Simulation summary

| compound | symmetry | case | method | remark | result | observed |
|---|---|---|---|---|---|---|
| Ti₂NiAl₃ | P3m1 | on the lattice of Ti2AgAl3 | PET-OMat-S (machine-learned potential) | - | lowest q = 0 optical phonon frequency ν_opt (minus sign if imaginary) 42.54 cm-1 | - |
| IrRhZnAl | F4̄3m | - | SevenNet-l3i5 (machine-learned potential) | - | bulk modulus K 200 GPa | - |
| Sn₅SSe₃Te | R3m | - | PBEsol | - | V/N 26.6 A^3/atom | - |
| Hg₇Se₅Te₂ | R3m | - | PBEsol+D3(BJ) | doubtful: it includes the strain energy of another functional's geometry | formation enthalpy -0.09 eV per atom | - |
| BaLi₂Te₂ | I4/mmm | - | HSE06 | - | density 4.766 g/cm3; mean NN distance 2.956 Å; lattice parameter a 4.403 Å; ⟨dNN⟩ (Li site, 8-fold coordination) 2.944 Å | - |
| BCT-ZnO | - | - | r²SCAN | - | V/N 12.3 A^3/atom | ZnO (P63mc): volume = 11.90 Å³/atom (293 K, diffraction) |
| SmYO₂Br₂ | Imma | +0.5% biaxial strain in the (001) plane | rVV10 | - | lattice parameter a 5.562 Å; lattice parameter b 5.590 Å; c 16.06 Å; density 5.733 g/cm3; mean NN distance 2.581 Å; shortest bond length from Sm to its first coordination sphere 2.326 Å | - |
| Cr₇Ir | I4/mmm | - | r²SCAN | doubtful | V/N 13.3 A^3/atom | - |
| BeZnS₂ | Pmc2₁ | - | r²SCAN | doubtful | conduction-band effective mass 0.39 m_0 | - |
| ZnAlAsS | R3m | - | PBEsol | without LO-TO splitting | highest-frequency Γ mode without LO–TO splitting 406 cm-1 | - |
| Ba₃CoN₂O | P4/mmm | - | PBEsol | - | net magnetic moment μ 0.14 μB per atom | - |
| Sc₂GeTe | P6₃/mmc | - | PBEsol | without LO-TO splitting | highest-frequency Γ mode without LO–TO splitting 265 cm-1 | - |